Computed values

Crystal; Space group; System; Functional; Remark; Result; measured
BAlN2; P-4m2, #115; -; PET-MAD-S 1.6 (machine-learned potential); -; cell volume per atom 8.0 Å³ per atom; -
intermetallic Fe5CoPtNi; P4/mmm, #123; -; PBE; -; "DOS within ~0.2 eV of EF 0.990 states/eV per atom; spin polarization around the Fermi energy -39.58 %; max. atomic spin moment ms 2.602 μB"; -
w-BN; P63mc; -0.8% biaxial strain in the (11-20) plane; PBEsol; without LO-TO splitting; highest-frequency Γ mode without LO–TO splitting 1128 cm⁻¹; unstrained BN (hexagonal, AA' stacking, P63/mmc): highest zone-centre phonon 1366 cm⁻¹ (Raman spectroscopy)
WPb3O5BrCl; Cmcm, #63; -; r²SCAN; -; harmonic mean of the directional hole effective masses 0.834 m_e; -
AlSe (aluminum selenide); -; ultrathin sheet, uniaxial ε = -0.75% along the shortest lattice translation; r²SCAN; -; E_vac − E_CBM 3.37 eV; -
ZrTaC2 (zirconium tantalum carbide); Imma, #74; -; MACE-MPA-0 (machine-learned potential); -; formation energy from the elements -0.80 eV atom⁻¹; -
MoSSe; -; sheet; PET-OMAD-S (machine-learned potential); -; formation energy from the elements -0.84 eV atom⁻¹; -
VAlCSi; R3m; -; PET-OMat-S (machine-learned potential); -; softest optical mode frequency at q = 0 (negative if unstable) 173.4 cm⁻¹; -
Sn2HfRuO6 (tin hafnium ruthenium oxide); C2/m, #12; -; HSEsol; -; net spin moment 0.20 μB per atom; -
CdMnTe2 (cadmium manganese telluride); I-42d, #122; -; PBEsol; not the ground state; cell volume per atom 32.2 Å³ per atom; -
ReO3-type WO3; -; -1% isotropic strain within the (001) plane; PBE; -; calculated band gap 0.63 eV; unstrained WO3 (P21/c): band gap 2.7 eV
Cd6SSe2Te3; C2, #5; -; LDA; doubtful: it includes the strain energy of another functional's geometry; formation energy from the elements -0.30 eV atom⁻¹; -
SrHfO3 (strontium hafnium oxide); Pm-3m, #221; using the SrRuO3 cell parameters; PBEsol; -; calculated min. direct gap 3.878 eV; SrHfO3 (Pnma): band gap 6.1 eV (film, spectroscopic ellipsometry)
YScN2 (yttrium scandium nitride); P4/mmm, #123; -; LDA; doubtful; "C44 147.7 GPa; ν (Hill average) 0.199; polycrystalline longitudinal sound velocity 8.611 km/s; shear sound speed (polycrystalline) 5.278 km/s; elastic Debye temperature θD 747.1 K"; -
perovskite CrYO3; -; +1% isotropic strain within the (100) plane; r²SCAN; not the ground state; cell volume per atom 11.1 Å³ per atom; -
Zr2InTe3; P-3m1; -; PBE; -; cell volume per atom 29.0 Å³ per atom; -
intermetallic Gd3CoAu2Cu3; R-3, #148; -; PBE+U; -; net spin moment 2.32 μB per atom; -
SnGeO3; R32, #155; -; PBE; -; "C13 89.69 GPa; C33 205.3 GPa; C44 15.02 GPa"; -
AgInClBr; Amm2; -; LDA (VWN); -; me* 0.41 m_e; -
PbBi2TiO6; R3; -; LDA; -; "lattice parameter a 5.853 angstrom; c-axis length 14.49 angstrom; density 8.911 g cm⁻³; mean distance to the closest neighbouring atom 2.076 angstrom"; -
Co2NBr; P3m1, #156; -; r²SCAN; -; net spin moment 1.00 μB per atom; -
intermetallic TiReFeNi; P4mm, #99; -; LDA; doubtful; net spin moment 0.21 μB per atom; -
ordered Si0.5Ge0.5; P3m1, #156; -; PBE; -; "lattice parameter a 3.959 angstrom; c-axis length 13.00 angstrom; density 3.790 g cm⁻³; mean distance to the closest neighbouring atom 2.422 angstrom; shortest Si–X distance (X any atom) 2.405 angstrom"; -
CaCuV4O12 (calcium copper vanadium oxide); P-1, #2; -1.5% isotropic strain within the (001) plane; PBE; -; "longest center-to-vertex distance in the O coordination polyhedron 2.334 angstrom; εzz (z normal to the (001) plane) 0.627 %"; -
AlB7N8; Pmm2, #25; -; PBE+D3(BJ); -; cell volume per atom 9.7 Å³ per atom; -
MgSc2Se4 (magnesium scandium selenide); -; ultrathin sheet; HSE06; -; calculated band gap 2.31 eV; -
CuGe2N3; Cmc2_1, #36; -2.4% isotropic strain within the (001) plane; PET-MAD-S 1.6 (machine-learned potential); -; "E(ε) − E(0) 15.28 meV per atom; half-trace of the in-plane stress tensor (compression negative) -9.450 GPa"; -
Sn2Si3CGe4; Imm2, #44; +2% isotropic strain within the (001) plane; r²SCAN; -; "longest center-to-vertex distance in the C coordination polyhedron 2.332 angstrom; εzz (z normal to the (001) plane) -1.605 %"; -
K2VNbO6; Pm; -; PBE; doubtful; harmonic mean of the directional hole effective masses 1.655 m_e; -
SnSi2; I-4m2; -; HSE06; -; calculated min. direct gap 0.868 eV; -
ordered MgGe0.5Si0.5O3; R3, #146; R3 atomic arrangement with 12% mixed pairs; PBEsol; -; me* 0.33 m_e; -
PtCoAl; P3m1; -; PBE; -; net spin moment 0.25 μB per atom; -